Pb2SnNb3O9 (space group P-3m1)
functional: r2SCAN
volume per atom: 13.3 Å³/atom

ordered CuCl0.25I0.75 (space group Cm), under 0.5 GPa
functional: GFN1-xTB (tight binding)
volume per atom: 27.2 Å³/atom

Ge2SiN4 (space group Cc), -3% strain applied along the [010] axis
functional: PBEsol
volume per atom: 10.6 Å³/atom

HfSn2SiO8 (space group Pm)
functional: PBEsol
volume per atom: 11.2 Å³/atom

Na5FeO4 (space group Pmmn)
functional: PBE+U
volume per atom: 14.8 Å³/atom
experiment: Na5FeO4 (Pbca): volume = 13.95 Å³/atom (diffraction)

TiMo3Se4Te4 (space group P3m1), -2% equibiaxial strain in (0001)
functional: PBE+D3(BJ)
volume per atom: 21.4 Å³/atom

ordered Cd0.8Zn0.2Se (space group I-4m2)
functional: PBEsol+D3(BJ)
volume per atom: 26.7 Å³/atom

L12 La3In (space group Pm-3m)
functional: PBE+rVV10L
volume per atom: 32.0 Å³/atom
experiment: volume = 32.88 Å³/atom (diffraction)

Sr2TiSnO6 (space group P4mm)
functional: rigid-ion Morse (force field)
remark: doubtful
volume per atom: 12.8 Å³/atom

Mg2LaNi9 (space group R-3m), +0.5% equibiaxial strain in (0001)
functional: PET-OMat-S (machine-learned potential)
volume per atom: 13.7 Å³/atom

NaNbO2 (space group P3m1)
functional: PBE
volume per atom: 11.6 Å³/atom
experiment: NaNbO2 (P63/mmc): volume = 11.01 Å³/atom (diffraction)

VSnS4 (space group P2/m)
functional: PBE+D3(BJ)
volume per atom: 19.5 Å³/atom

TiWN (space group Cm)
functional: PBEsol
volume per atom: 11.9 Å³/atom

CaCd2As2 (space group P-3m1), -1.5% biaxial strain in the (0001) plane
functional: MACE-MPA-0 (machine-learned potential)
volume per atom: 24.4 Å³/atom
experiment: unstrained CaCd2As2 (P-3m1): volume = 23.99 Å³/atom (diffraction)

ordered Hf0.5Zr0.5 (space group P-6m2), under 6 GPa
functional: PBE
volume per atom: 21.7 Å³/atom

ordered Cd0.5Zn0.5 (space group Fd-3m)
functional: PET-OMat-S (machine-learned potential)
volume per atom: 19.5 Å³/atom

Sn2Ge2C (space group Cm)
functional: vdW-DF-C09
volume per atom: 22.4 Å³/atom

KVSe2 (space group R3m)
functional: SevenNet-0 (machine-learned potential)
volume per atom: 24.4 Å³/atom

CsPbI2Br (space group Pmmm), relaxed from Pmmm
functional: PBEsol
volume per atom: 43.9 Å³/atom
experiment: CsPbI2Br (P21/m): volume = 48.16 Å³/atom (295 K, diffraction)

tiemannite (mercury selenide), -2.4% equibiaxial strain in (111)
functional: MACE-MPA-0 (machine-learned potential)
volume per atom: 30.2 Å³/atom
experiment: unstrained HgSe (F-43m): volume = 28.07 Å³/atom (diffraction)

cubic strontium hafnate (space group Pm-3m), under 6 GPa
functional: rSCAN
volume per atom: 13.4 Å³/atom

B2 nitinol (space group Pm-3m), under 9 GPa
functional: PBEsol
volume per atom: 12.5 Å³/atom
experiment: TiNi (P21/m) at ambient pressure: volume = 13.64 Å³/atom (diffraction)

alpha-titanium (space group P63/mmc), +3% strain applied along the [11-20] axis
functional: MEAM (force field)
volume per atom: 17.8 Å³/atom
experiment: unstrained Ti (P63/mmc): volume = 17.66 Å³/atom (diffraction)

HgSnSiO (space group R3m)
functional: PBE
volume per atom: 24.0 Å³/atom

VSiC2 (space group P3m1), +1.6% equibiaxial strain in (0001)
functional: PBEsol
volume per atom: 11.0 Å³/atom

ZrSiC2 (space group P63mc), -1% equibiaxial strain in (0001)
functional: optB88-vdW
volume per atom: 13.2 Å³/atom

sodium telluride (Na2Te) (space group Fm-3m)
functional: PET-OMAD-S (machine-learned potential)
volume per atom: 31.8 Å³/atom
experiment: volume = 32.42 Å³/atom (diffraction)

Cs2In2Br3F3 (space group R3m), +3.6% equibiaxial strain in (0001)
functional: PET-OMat-S (machine-learned potential)
volume per atom: 31.8 Å³/atom

SrTi2PbO6 (space group P4/mmm), under 2 GPa
functional: LDA
volume per atom: 11.5 Å³/atom

LiPdGaF6 (space group P-31c), -1% equibiaxial strain in (0001)
functional: PBEsol
volume per atom: 11.2 Å³/atom

Ti2NbVO8 (space group Pmmm), -1.5% biaxial strain in the (001) plane
functional: PET-OMat-S (machine-learned potential)
volume per atom: 10.9 Å³/atom

In3GaPSb2As (space group Pmm2)
functional: PBEsol
volume per atom: 29.1 Å³/atom